{"compound": "MgTaPtAu", "space_group": "P4mm", "method": "SCAN+rVV10", "density of states within about 0.2 eV of the Fermi level [states/eV per atom]": 0.467, "mean Fermi velocity [10⁵ m/s]": 6.024}
{"compound": "Na2SnI4", "space_group": "Cmmm", "method": "PET-OMat-S (machine-learned potential)", "bulk modulus [GPa]": 11}
{"compound": "Hf3TiS8", "space_group": "R-3m", "method": "r2SCAN+D3(BJ)", "mean electron mass [electron masses]": 0.62}
{"compound": "Au4AgSn", "space_group": "Cmmm", "method": "DFT (r2SCAN)", "density [g/cm³]": 15.12, "mean distance to the nearest neighbour [Å]": 2.899, "lattice constant a [Å]": 5.046, "lattice constant b [Å]": 8.835, "lattice constant c [Å]": 4.999, "mean distance from the Sn site to its 14 nearest neighbours [Å]": 3.100}
{"compound": "MgCdHg4S6", "space_group": "Cm", "system": "[100] axis strained uniaxially by +0.8%", "method": "hybrid DFT (HSE06)", "longest distance from S to its first shell of neighbours [Å]": 2.578, "mean transverse strain [%]": -0.281}
{"compound": "La2Ni4AuSi3", "space_group": "P-4m2", "method": "hybrid DFT (HSE06)", "remark": "doubtful: it includes the strain energy of another functional's geometry", "energy of formation [eV per atom]": -0.66}
{"compound": "In4BAs3Sb2", "space_group": "R3m", "method": "DFT (r2SCAN)", "volume [Å³ per atom]": 27.8}
{"compound": "MnAg7", "space_group": "I4/mmm", "method": "MS-PBEl", "density of states within about 0.4 eV of the Fermi level [states/eV per atom]": 0.312, "largest spin moment on one atom [μB]": 4.287}
{"compound": "C7H7ClO4", "space_group": "P-1", "system": "at 1 GPa", "method": "rVV10", "remark": "doubtful: two programs disagree under rVV10", "hole mass (harmonic mean over directions) [m_e]": 3.965}
{"compound": "Zr2MoAg", "space_group": "P4/mmm", "method": "MACE-MPA-0 (machine-learned potential)", "bulk modulus [GPa]": 120}
{"compound": "Y2Fe2In", "space_group": "Cmmm", "system": "-0.8% biaxial strain in the (010) plane", "method": "DFT (r2SCAN)", "density of states within about 0.2 eV of the Fermi level [states/eV per atom]": 0.802, "energy relative to the unstrained cell [meV/atom]": 1.244, "mean in-plane stress, positive in tension [GPa]": -1.208}
{"compound": "Au3Cu3P2S8", "space_group": "P1", "method": "DFT (PBEsol)", "volume [Å³ per atom]": 18.9}
{"compound": "RuTeSe", "space_group": "P2/m", "method": "PET-OMat-S (machine-learned potential)", "lowest optical phonon at the zone centre (negative if imaginary) [cm⁻¹]": 108.0}
{"compound": "SnPtS4", "space_group": "P2/c", "method": "PET-OMat-S (machine-learned potential)", "shear modulus (Hill average) [GPa]": 27.23, "Young's modulus (Hill average) [GPa]": 67.37, "highest zone-centre vibration of the computed cell [cm⁻¹]": 335.3, "energy relative to the Imma order [meV/atom]": -5.864, "Poisson's ratio (Hill average)": 0.237, "longitudinal speed of sound in a polycrystal [km/s]": 3.844}
{"compound": "2H-MoS2", "space_group": "P6_3/mmc", "system": "at 2 GPa", "method": "r2SCAN+rVV10", "volume [Å³ per atom]": 17.4, "expt.": "MoS2 (P63/mmc) at ambient pressure: volume 17.73 Å³/atom (diffraction)"}
{"compound": "Cr4AgCdSe8", "space_group": "F-43m", "method": "PET-OMat-S (machine-learned potential)", "volume [Å³ per atom]": 22.4}
{"compound": "Ga7Ge5", "space_group": "Cm", "method": "PET-OMAD-S (machine-learned potential)", "remark": "doubtful", "energy of formation [eV per atom]": 0.08}
{"compound": "MoCrIr6", "space_group": "P4/mmm", "method": "MACE-MPA-0 (machine-learned potential)", "lowest optical phonon at the zone centre (negative if imaginary) [cm⁻¹]": 106.4}
{"compound": "Ti3NiGe2Si2", "space_group": "Pmm2", "method": "rev-vdW-DF2", "remark": "doubtful: it includes the strain energy of another functional's geometry", "energy of formation [eV per atom]": -0.41}
{"compound": "Pb5HgS3Te3", "space_group": "P3m1", "method": "TM", "hole mass (harmonic mean over directions) [m_e]": 0.471, "median energy of the optical transitions [eV]": 2.181}
{"compound": "Be2GeSiAs4", "space_group": "I-4", "method": "SCAN", "remark": "doubtful: it includes the strain energy of another functional's geometry", "energy of formation [eV per atom]": -0.26}
{"compound": "AsH4Br", "space_group": "P4/nmm", "method": "HSE06+D3", "calculated smallest direct gap [eV]": 5.036}
{"compound": "IrIn4", "space_group": "Im-3m", "method": "MS0", "density of states within about 0.2 eV of the Fermi level [states/eV per atom]": 0.784}
{"compound": "Na2SeO4", "space_group": "Cmcm", "system": "[010] axis strained uniaxially by +0.75%", "method": "DFT (r2SCAN)", "lattice constant a [Å]": 5.883, "lattice constant b [Å]": 9.262, "lattice constant c [Å]": 7.041, "density [g/cm³]": 3.271, "mean distance to the nearest neighbour [Å]": 1.839, "shortest distance from O to its first shell of neighbours [Å]": 1.644, "expt.": "unstrained Na2SeO4 (orthorhombic, Fddd): density 3.21 g/cm³"}